Simulation summary

Task: estimate the DFT (r2SCAN) result for Hf2CTe (P6_3/mmc, hexagonal).
Answer: cell volume per atom 17 A^3/atom

In experiments on VNi2 (Immm), the volume is 11.57 Å³/atom (diffraction).
Task: estimate the SevenNet-l3i5 (machine-learned potential) result for MoPt2-type VNi2.
Answer: cell volume per atom 11 A^3/atom

Task: estimate the PET-OMat-S (machine-learned potential) result for Ni5MgAs (P4/mmm, tetragonal).
Answer: cell volume per atom 13 A^3/atom

Q: What does DFT (r2SCAN) give for BAl3N2P2 (P3m1)?
A: The cell volume per atom is 14 A^3/atom.

Q: What does DFT (r2SCAN) give for Li2CdSiS2Se2 (C2)?
A: The cell volume per atom is 22 A^3/atom.

Q: What does vdW-DF-C09 give for BaTa2O6 (C2/m)?
A: The cell volume per atom is 15 A^3/atom.

Task: estimate the DFT (r2SCAN) result for ordered Fr2KI0.5Cl2.5 (P-3m1, trigonal) (at 6 GPa).
Answer: cell volume per atom 33 A^3/atom

Q: What does PET-OMat-S (machine-learned potential) give for MoWB4 (R-3m) (R-3m order with 14% unlike pairs)?
A: The cell volume per atom is 9 A^3/atom.